DFT results

GeCoSi (F-43m, cubic) was studied in DFT (PBEsol), where its formation enthalpy equals -0.4 eV/atom.
Within DFT (PBE), ordered In0.5Ga1.5SbN3 (P3m1, trigonal) (remark: doubtful: it includes the strain energy of another functional's geometry) is found to have a formation enthalpy of 0.2 eV/atom.
Within DFT (PBEsol), HfVS4 (P-4m2, tetragonal) is found to have a formation enthalpy of -0.9 eV/atom.
Within DFT (PBE), TmFeSn2 (Immm, orthorhombic) is found to have a formation enthalpy of -0.2 eV/atom.
A free-standing 2D crystal of PbZrSe2Te was studied in MACE-MPA-0 (machine-learned potential) (remark: doubtful: it includes the strain energy of another functional's geometry), where its formation enthalpy equals -0.8 eV/atom.
BaSrRu2O6 (Amm2) was studied in DFT (PBEsol), where its formation enthalpy equals -1.8 eV/atom.
PbSnSe2 (R-3m, rhombohedral) was studied in DFT (PBE), where its formation enthalpy equals -0.5 eV/atom.
InAlGe (P63/mmc, hexagonal) was studied in DFT (PBEsol), where its formation enthalpy equals 0.2 eV/atom.
ordered Hf0.5Ti1.5AlC (P3m1, trigonal) was studied in r2SCAN meta-GGA, where its formation enthalpy equals -0.8 eV/atom.
Within PET-OMAD-S (machine-learned potential), SrAu5 (P6/mmm, hexagonal) is found to have a formation enthalpy of -0.4 eV/atom.
Within DFT (PBE), MnVSi2 (P21, monoclinic) (remark: doubtful: it includes the strain energy of another functional's geometry) is found to have a formation enthalpy of -0.4 eV/atom.
Within PET-OMat-S (machine-learned potential), L10 MnGa (P4/mmm, tetragonal) is found to have a formation enthalpy of -0.1 eV/atom.
Within revPBE, Sr2HfGeO6 (Fm-3m, cubic) is found to have a formation enthalpy of -2.7 eV/atom.
Within DFT-LDA, Ag6InSn (P4/mmm, tetragonal) is found to have a formation enthalpy of 0.0 eV/atom.
ordered ZrGe0.5Si0.5O4 (Pmmm, orthorhombic) was studied in DFT-LDA (remark: doubtful: it includes the strain energy of another functional's geometry), where its formation enthalpy equals -3.0 eV/atom.
HfSn (R-3m, rhombohedral) was studied in MACE-MPA-0 (machine-learned potential), where its formation enthalpy equals -0.2 eV/atom.
AlB7P8 (Pmm2) was studied in rev-vdW-DF2, where its formation enthalpy equals 0.1 eV/atom.
Within DFT-LDA, tetragonal PbTiO3 is found to have a formation enthalpy of -2.6 eV/atom. Measurements on it find a formation enthalpy of -1194 kJ/mol (298 K, Kubaschewski's thermochemical tables).
Within r2SCAN meta-GGA, Mn6RuPdN2 (P4/mmm) (remark: doubtful: it includes the strain energy of another functional's geometry) is found to have a formation enthalpy of -0.3 eV/atom.
RuNi3Si8 (P4/mmm, tetragonal) was studied in TPSS (remark: doubtful: it includes the strain energy of another functional's geometry), where its formation enthalpy equals -0.3 eV/atom.
Within SevenNet-0 (machine-learned potential), ordered LiTa0.5Nb0.5PCl (P-6m2, hexagonal) is found to have a formation enthalpy of -0.8 eV/atom.
Within DFT (PBE), Al4PAs2Sb (R3m) is found to have a formation enthalpy of -0.4 eV/atom.
RbAu3NI (P3m1, trigonal) was studied in PET-OMAD-S (machine-learned potential), where its formation enthalpy equals 0.1 eV/atom.
Within PBE+U, K3Mn2NiO6 (P-1, triclinic) is found to have a formation enthalpy of -1.7 eV/atom.
K2Mn8O17 (C2/m, monoclinic) was studied in PBE+U, where its formation enthalpy equals -1.8 eV/atom.
Ga2AlNBi2 (I-4m2, tetragonal) was studied in r2SCAN meta-GGA (remark: doubtful: it includes the strain energy of another functional's geometry), where its formation enthalpy equals 0.3 eV/atom.
Pd2NCl (P42, tetragonal) was studied in optB88-vdW (remark: doubtful: it includes the strain energy of another functional's geometry), where its formation enthalpy equals 0.3 eV/atom.
Li3Al2As2 (C2/m, monoclinic) was studied in LAK (remark: doubtful: it includes the strain energy of another functional's geometry), where its formation enthalpy equals -0.2 eV/atom.
Within r2SCAN meta-GGA, Ni3Zn3Ge2 (Pm) (remark: doubtful: it includes the strain energy of another functional's geometry) is found to have a formation enthalpy of -0.1 eV/atom.
Hg2GaAlO4 (P-3m1) was studied in DFT (PBE), where its formation enthalpy equals -1.5 eV/atom.
RbBiO2 (R-3m, rhombohedral) was studied in DFT (PBE), where its formation enthalpy equals -1.2 eV/atom.
Within r2SCAN meta-GGA, ordered Mg0.2Zn0.8S (I-4, tetragonal) is found to have a formation enthalpy of -1.1 eV/atom.